{"compound": "CsPbClI2", "space_group": "Pmmm", "method": "DFT-HSE06", "calculated electronic band gap [eV]": 3.04}
{"compound": "Mn4CrB3O10", "space_group": "Cm", "method": "PBE+U", "maximum site-projected spin moment [μB]": 4.640}
{"compound": "ordered In0.5Al0.5Bi", "space_group": "R-3m, no. 166", "system": "-1.5% strain applied along the [0001] axis", "method": "DFT-PBE", "unit-cell edge length a [Å]": 4.294, "length of lattice vector c [Å]": 21.96, "theoretical density [g/cm^3]": 7.953, "average distance from each atom to its closest neighbor [Å]": 3.020, "minimum first-shell coordination distance d_min of Al [Å]": 2.954, "first-shell Al bond distance (max.) [Å]": 2.954}
{"compound": "ordered NbAs0.5P0.5", "space_group": "Imm2, no. 44", "system": "-0.8% biaxial strain parallel to (001)", "method": "DFT-PBEsol", "unit-cell edge length a [Å]": 3.328, "lattice parameter b [Å]": 3.375, "length of lattice vector c [Å]": 11.54, "theoretical density [g/cm^3]": 7.476, "average distance from each atom to its closest neighbor [Å]": 2.533, "minimum first-shell coordination distance d_min of As [Å]": 2.577}
{"compound": "MoSi2-type Hf2Cu", "space_group": "I4/mmm", "system": "-1.6% biaxial strain in the (001) plane", "method": "LDA+SOC", "N(E) within ~0.2 eV of EF [states/eV per atom]": 0.513, "Fermi velocity averaged over the Fermi surface [10⁵ m/s]": 4.036}
{"compound": "TiO2", "space_group": "P4_2/mnm, no. 136", "system": "keeping the SnO2 lattice", "method": "MACE-MPA-0 (machine-learned potential)", "elastic stiffness coefficient c44 [GPa]": 66.52, "isotropic Poisson ratio (VRH)": 0.200, "longitudinal acoustic velocity (polycrystalline average) [km s⁻¹]": 6.954, "speed of sound (shear waves, polycrystal) [km s⁻¹]": 4.259, "elastic Debye temperature θD [K]": 602.6, "experimental value": "unstrained TiO2 (P42/mnm): Poisson's ratio = 0.28 (296 K, purity 99.6%, sample density 4.01 g/cm3), longitudinal speed of sound = 9.26 km/s (Voigt-Reuss-Hill average of measured elastic constants); unstrained TiO2 (rutile, P42/mnm): C44 = 125 GPa (single crystal, 293 K), transverse speed of sound = 5.14 km/s (polycrystal, Hill average from single-crystal data), Debye temperature = 758 K"}
{"compound": "ordered Ge0.5Si0.5Sb", "space_group": "R3m, no. 160", "method": "optB88-vdW", "remark": "doubtful: it includes the strain energy of another functional's geometry", "formation energy from the elements [eV atom⁻¹]": 0.27}
{"compound": "KBa4Sb3O", "space_group": "I4/mcm, no. 140", "system": "-1% strain applied along the [001] axis", "method": "DFT-PBE", "strain averaged over the two transverse directions [%]": 0.269}